Computed values

[v2-sregTM] Ta4NbV2 (space group Cmmm): electronic density of states near the Fermi level (within about 0.4 eV) = 0.971 states/eV per atom
[DFT-r2SCAN] AgZnAsO4 (space group I-4), +0.75% biaxial strain in the (001) plane (remark: without LO-TO splitting): highest Γ-point phonon frequency = 829 cm^-1
[DFT-HSE06] FeRu2Co3Ga6 (space group C2/m): cell volume per atom = 12.2 Å3/atom
[MACE-MPA-0 (machine-learned potential)] ordered Ga0.8Al0.2Sb0.2As0.8 (space group R3m): second-order elastic constant C44 = 25.83 GPa, ν_H = 0.290, Vickers hardness (empirical model) = 4.424 GPa, polycrystalline longitudinal sound velocity = 4.506 km/s, aggregate shear-wave velocity V_S = 2.449 km/s, θ_D from the mean sound velocity = 279.2 K
[DFT-HSE06] BeZn2CdSeTe3 (space group Pm), 2 GPa: calculated band gap = 1.85 eV
[DFT-r2SCAN] AgGaSe2 (space group P-4m2), +1.6% uniaxial strain along [110] (remark: without LO-TO splitting): highest Γ-point phonon frequency = 266 cm^-1 [expt.: unstrained AgGaSe2 (I-42d): highest zone-centre phonon = 252.1 cm⁻¹ (polarised infrared spectroscopy)]
[DFT-HSE06] Fe2PtPd (space group Cmmm): E_form = -0.46 eV per atom
[PET-MAD-S 1.6 (machine-learned potential)] GaAl2PAs2 (space group I-4m2): cell volume per atom = 22.1 Å3/atom
[PET-OMat-S (machine-learned potential)] MgTe (space group R3m), +0.5% biaxial strain in the (0001) plane: cell volume per atom = 34.7 Å3/atom [expt.: unstrained MgTe (P63mc): volume = 32.42 Å³/atom (diffraction)]
[PET-OMat-S+D3(BJ) (machine-learned potential)] CdHg5Se2Te4 (space group Cm), 2 GPa: cell volume per atom = 31.7 Å3/atom
[DFT-PBEsol] Y2Se2Te (space group Immm): E_form = -1.73 eV per atom
[DFT (LDA)] Ca3InO (space group Pm-3m): electronic density of states near the Fermi level (within about 0.2 eV) = 0.751 states/eV per atom, modulus of rigidity (Hill average) = 21.24 GPa, VRH-averaged elastic modulus E = 56.78 GPa, second-order elastic constant C11 = 64.04 GPa, second-order elastic constant C12 = 54.65 GPa, second-order elastic constant C44 = 50.52 GPa
[DFT-PBEsol] Rb2NaInF6 (space group I4/m), +2.4% biaxial strain parallel to (110) (remark: doubtful: the cell may not be fully relaxed): ε(0) = 10.2
[HSE12s] FrLiHgS2 (space group I-4m2): calculated band gap = 2.09 eV
[DFT-r2SCAN] B2 CoGa, uniaxially strained by +2% along [001]: strain energy = 1.414 meV atom⁻¹, uniaxial stress (+ tensile, − compressive) = 1.623 GPa
[rVV10] PdSnSe4 (space group C2/m): bulk modulus B = 46 GPa
[optB86b-vdW] Al2ZnGeO6 (space group R3): E_form = -2.51 eV per atom
[DFT-PBEsol] CsInCl2 (space group R-3m), on the lattice of CsInBr2: calculated lowest direct band-gap energy E_dir = 3.151 eV
[DFT-PBEsol] CaHgBr2 (space group R-3m): calculated lowest direct band-gap energy E_dir = 3.388 eV
[DFT-PBEsol] ordered In0.5Al0.5P0.75As0.25 (space group P3m1): calculated band gap = 0.98 eV
[DFT-HSE06] Al2B5N6P (space group R3m), +3% biaxial strain parallel to (0001): cell volume per atom = 8.3 Å3/atom
[Tersoff (force field)] ordered Si0.125Ge0.875 (space group P-4m2), 2 GPa (remark: without LO-TO splitting): highest Γ-point phonon frequency = 446 cm^-1
[HSE03] B1 MgSe: calculated band gap = 2.44 eV [expt.: MgSe (zinc blende, F-43m): band gap = 4.05 eV (300 K)]
[DFT-HSE06] TaRhPb (space group F-43m): calculated lowest direct band-gap energy E_dir = 2.101 eV